Q: What does r²SCAN give for NiOsAl2 (I4/mmm, no. 139)?
A: The volume is 12.7 Å³/atom.

Task: estimate the HSE06 result for SrThAs2 (R-3m).
Answer: calculated band gap 0.74 eV

Task: estimate the r²SCAN result for Au3Zn (I4/mcm, no. 140).
Answer: density 16.30 g/cm³, energy above competing phases 21 meV/atom, cohesive energy 3.06 eV/atom and states at Fermi level 0.28 per eV per atom

Task: estimate the r2SCAN+U result for Cs2LaCl6 (Fm-3m, no. 225).
Answer: largest atomic moment 0.15 μB, magnetisation 0.04 T, size of the spin polarisation at Fermi level 94 % and lead of parallel spins over the best other order 5 meV per magnetic atom

Task: estimate the HSE06 result for K2MnS2 (Ibam, no. 72).
Answer: formation energy -1.30 eV/atom

Q: What does r²SCAN give for CsPH2 (P21/m)?
A: The volume is 26.6 Å³/atom.

Q: What does HSE06 give for RbTlAu2I4 (I422, no. 97)?
A: The calculated least direct gap is 3.57 eV.

Task: estimate the HSEsol result for CsLuSiS4 (P212121, no. 19).
Answer: magnetic moment 0.00 μB/atom

Task: estimate the r²SCAN result for CsAuS2 (P4/mbm, no. 127).
Answer: formation energy -0.71 eV/atom

Q: What does r²SCAN give for CrB-type NbB (Cmcm)?
A: The formation energy is -0.85 eV/atom.

Task: estimate the HSE06 result for NaYZrS4 (P2/m, no. 10).
Answer: calculated least direct gap 2.01 eV

Q: What does PBE give for SrCuSn2 (Cmcm, no. 63)?
A: The volume is 26.1 Å³/atom.
Measurements on it find a volume of 25.24 Å³/atom (diffraction).

Q: What does GW (G0W0 from r2SCAN) give for Cs2RbYF6 (Fm-3m, no. 225)?
A: The calculated band gap is 10.39 eV.

Q: What does LDA give for BaLaAlO4 (I4mm, no. 107) (compare: structure)?
A: The calculated band gap in LDA is 2.56 eV.

Task: estimate the r2SCAN+U result for Na2MnIrO6 (C2/m, no. 12).
Answer: magnetic moment 0.00 μB/atom

Task: estimate the r²SCAN result for LaIrPbH2 (P63/mmc).
Answer: density 10.97 g/cm³, cohesive energy 4.30 eV/atom and states at Fermi level 0.63 per eV per atom

Task: estimate the PBE result for Mn3Si2O5(OH)4 (P31m).
Answer: magnetic moment 0.28 μB/atom

Q: What does PBE give for UVN2 (Pnma, no. 62)?
A: The volume is 11.5 Å³/atom.
When UVN2 (Pnma) is measured, the volume is 11.57 Å³/atom (diffraction).

Q: What does r²SCAN give for BaCu2F8 (I422)?
A: The density is 3.87 g/cm³, the energy above competing phases is 90 meV/atom and the cohesive energy is 3.84 eV/atom.

Task: estimate the r²SCAN result for TaMnB (P-62m, no. 189).
Answer: magnetic moment 0.00 μB/atom

Task: estimate the r²SCAN result for LaPtSi (Imm2, no. 44).
Answer: volume 20.9 Å³/atom

Q: What does r²SCAN give for Cu7S8 (R-3m, no. 166)?
A: The volume is 16.9 Å³/atom.

Task: estimate the r²SCAN result for SrAu3Ge (P4/nmm).
Answer: volume 22.1 Å³/atom
In experiments on SrAu3Ge (P4/nmm), the volume is 21.61 Å³/atom (173 K, diffraction).

Q: What does r2SCAN+rVV10 give for UNCl (R-3m, no. 166)?
A: The formation energy is -2.03 eV/atom.